Mn2AlO4 [Imma] by DFT-PBE → a-axis length 6.070 Å, unit cell dimension b 6.072 Å, length of lattice vector c 8.059 Å, mass density 4.491 g/cm^3, average nearest-neighbour interatomic distance 1.866 Å, minimum first-shell distance around Mn 1.995 Å
Sb2SSe2 [P3m1], at 3 GPa by hybrid DFT (HSE06) → computed minimum direct energy gap 0.442 eV; vs experimental value: Sb2SSe2 (alloy, Pnma): band gap 1.25 eV (nanostructure, optical absorption)
HfTa3Si2Ge2 [Pm], at 3 GPa by DFT-PBEsol → a-axis length 5.036 Å, unit cell dimension b 3.893 Å, length of lattice vector c 6.467 Å, mass density 12.09 g/cm^3, average nearest-neighbour interatomic distance 2.555 Å, average nearest-neighbor distance at the 7-coordinate Ta site 2.664 Å
AuHO [Aem2], -2.4% biaxial strain parallel to (100), zero out-of-plane strain by PBE+D3(BJ) → average nearest-neighbour interatomic distance 1.363 Å, minimum first-shell distance around H 0.989 Å, distance from H to its farthest first-shell neighbor 0.989 Å
Ba2PbTiO6 [Fm-3m], at 5 GPa by TASK → computed Eg 2.49 eV
W2MoO9 [Cmmm], ε_biax = +3.6% in the (001) plane by DFT-PBEsol (remark: doubtful: the gap is so narrow that the bands may be inverted) → electron band mass 0.22 m0
NaBrF2 [R-3m] by DFT-PBEsol → mass density 3.174 g/cm^3, average nearest-neighbour interatomic distance 2.029 Å, a-axis length 5.527 Å, length of lattice vector c 8.360 Å, average nearest-neighbor distance at the 2-coordinate Br site 1.967 Å
1T-HfSe2 [P-3m1], -1% uniaxial strain along [11-20] by rev-vdW-DF2 → V/N 24.7 Å3/atom